| compound | symmetry | case | lab value | functional | remark | result |
|---|---|---|---|---|---|---|
| ordered Ge0.5Si0.5O2 | P321 | - | - | GGA-PBE | - | a 5.163 angstrom; c-axis lattice parameter 8.955 angstrom; density 2.647 g/cc |
| CaCdS2O8 | Amm2 | - | - | SevenNet-l3i5 (machine-learned potential) | - | bulk modulus B 65 GPa |
| CdSnO3 (cadmium metastannate) | R32 | - | - | GGA-PBE | - | V/N 13 Å3/atom |
| LaI3 (lanthanum triiodide) | R-3 | ultrathin sheet, layer number N = 1 | - | r2SCAN+D3(BJ) | - | ionization potential 7.1 eV |
| AuCuAl4 | Cmme | Cd substituting for Al (next to 11 Al and 4 Cu), 3.12% Cd | - | GGA-PBEsol | - | average DOS within approximately ±0.4 eV of the Fermi level 0.352 states/eV per atom |
| GeNi2Pt2Si3 | Pm | neutral silicon vacancy (next to 2 Ni, 4 Pt and 2 Si), 32 atoms per supercell | - | GGA-PBEsol | - | average DOS within approximately ±0.4 eV of the Fermi level 0.277 states/eV per atom |
| hcp Ru | P63/mmc | (10-10) surface, 7.1 Å film | - | PW91 | doubtful: it includes the strain energy of another functional's geometry | surface formation energy 2.9 J/m2 |
| Cd3MgO8SiSn | R3m | - | - | SevenNet-0 (machine-learned potential) | - | V/N 13 Å3/atom |
| LaOS(110) slab | Cmce | thickness t = 5.4 Å | LaOS (Cmce): optical gap = 2.56 eV (the onset of absorption within the sulphur pairs, at an unstated temperature, by diffuse reflectance, on a powder) | PBEsol+D3(BJ) | - | computed bandgap 2.2 eV |
| MgMnRh4O8 | F-43m | - | - | HSEsol | - | net magnetization 0.4 μ_B/atom |
| WMo3 | Cmme | (110) surface, 7.8 Å film | - | EAM (force field) | - | surface formation energy 2.6 J/m2 |
| FeTa3 | Fm-3m | - | - | GGA-PBE | - | density 15.37 g/cc; avg. NN distance rNN 2.759 angstrom; a 6.372 angstrom; mean nearest-neighbour (NN) distance of tantalum for a coordination number of 8 2.759 angstrom; mean nearest-neighbour (NN) distance of iron for a coordination number of 8 2.759 angstrom |